Computed values

With HSE06, we obtain for CaTiAs₂O₈ (No. 12) a V/N of 13.3 A^3/atom. With rigid-ion Morse (force field), we obtain for ordered Ba₀.₅Sr₀.₅O (No. 164) a V/N of 18.9 A^3/atom. Calculations on CoNiSi₂ (No. 26) (biaxially strained by -0.5% in the (001) plane) with GFN1-xTB (tight binding) yield a V/N of 12.9 A^3/atom. With HSE06, we obtain for Ta₄Ir₅As₅ (No. 82) a V/N of 18.8 A^3/atom. Calculations on ordered Sn₀.₃₇₅Ge₀.₆₂₅Te (No. 8) with PET-MAD-S 1.6 (machine-learned potential) yield a V/N of 29.9 A^3/atom. With OFR2, we obtain for MoPd (No. 221) a V/N of 15.2 A^3/atom. Calculations on CrCo7 (P4/mmm) with MEAM (force field) yield a V/N of 11.1 A^3/atom. With r2SCAN, we obtain for InGa₃Al₂As₂Sb₄ (No. 1) (uniaxial strain ∥ [010]: -1%) a V/N of 27.7 A^3/atom. Calculations on C6H14Cl2N2O2Zn (P-1) (at 3 GPa) with PET-OMat-S+D3(BJ) (machine-learned potential) yield a V/N of 9.0 A^3/atom. Experiment gives C6H14Cl2N2O2Zn (P-1) at ambient pressure a volume of 11.14 Å³/atom (150 K, diffraction). Calculations on Mo4W5 (P-3m1) with r2SCAN yield a V/N of 15.8 A^3/atom. With EAM (force field), we obtain for TiPt₇ (No. 139) (biaxially strained by -0.5% in the (001) plane) a V/N of 15.2 A^3/atom. Calculations on Ag₈Co (No. 139) with r2SCAN (remark: not the ground state) yield a V/N of 16.8 A^3/atom. With r2SCAN+rVV10, we obtain for Mo₃VSe₃Te₅ (No. 156) (6 GPa) a V/N of 21.4 A^3/atom. Calculations on HgB2GeO6 (R-3) with r2SCAN yield a V/N of 10.1 A^3/atom. Calculations on Mo₃Te₄ (No. 148) with PET-OMat-S (machine-learned potential) yield a V/N of 26.1 A^3/atom. In experiments on Mo3Te4 (R-3), the volume is 24.94 Å³/atom (293 K, diffraction). Calculations on CsAu (No. 221) (8 GPa) with PET-OMat-S+D3(BJ) (machine-learned potential) yield a V/N of 28.7 A^3/atom. As measured, CsAu (Pm-3m) at ambient pressure has a volume of 38.71 Å³/atom (diffraction). Calculations on C10H6Ga2F4N4 (C2/m) with r2SCAN+D3(BJ) (remark: doubtful: it relaxed to a cell whose proportions differ from the given one's by over 8%) yield a V/N of 11.7 A^3/atom. Calculations on ordered Sr₅N₂Se₀.₅S₁.₅ (No. 1) with HSE12s+SOC yield a V/N of 25.2 A^3/atom. Calculations on InGaSTe (Ima2) (at 3 GPa) with PBEsol yield a V/N of 23.4 A^3/atom. Calculations on Fr₂KI₃ (No. 164) (P-3m1 chemical order, 17% hetero-pairs) with PBEsol yield a V/N of 53.2 A^3/atom. With PBEsol, we obtain for ordered InGaSn₀.₅Ge₀.₅Se₃ (No. 38) a V/N of 23.1 A^3/atom. Calculations on C₉H₅N (No. 2) (4 GPa) with r2SCAN+D3(BJ) yield a V/N of 8.8 A^3/atom. As measured, C9H5N (P-1) at ambient pressure has a volume of 11.28 Å³/atom (120 K, diffraction). With PBEsol, we obtain for Li₃GaN₂ (No. 206) a V/N of 9.1 A^3/atom. As measured, it has a volume of 9.20 Å³/atom (diffraction). With PBEsol, we obtain for Rb₃Ag₃As₂ (No. 166) a V/N of 29.0 A^3/atom.